compound  space group  theory  remark  stiffness matrix element C33 [GPa]  stiffness matrix element C44 [GPa]  stiffness matrix element C66 [GPa]  observed
rock-salt BaS  Fm-3m  rVV10  -  103  18.0  18.0  -
CuSe₃Br  Pmna, #53  BLYP  it relaxed far from the starting structure  25.0  7.9  2.3  -
phenacite (Be₂SiO₄)  -  AM05  -  374  83.0  88.8  C33 391 GPa, C44 91.4 GPa
NdScO3  Pnma  GGA-PBEsol  -  288  86.0  103  -
CeS  Fm-3m, #225  LAK  -  180  24.9  24.9  -
c-BN  -  r²SCANh  -  841  479  479  C44 480 GPa (cubic)
EuB6  Pm-3m  AM05  -  453  61.5  61.5  C44 60 GPa (single crystal, 200 K, ultrasonic)
bcc Nb  -  r²SCAN+D4  -  256  12.4  12.4  C44 28.4 GPa (single crystal, 298 K)
orthorhombic BeSiN₂  -  optB86b-vdW  -  515  155  182  -
rock-salt NaCl  -  GGA-PBE  -  47.3  12.4  12.4  C44 12.8 GPa (halite, single crystal, 298 K), C66 12.8 GPa (single crystal)
NbKO₃  Pm-3m, #221  revPBE+D3  -  396  93.9  93.9  C44 90 GPa (cubic perovskite)
ZrSiS  P4/nmm, #129  MS2  -  225  93.9  133  -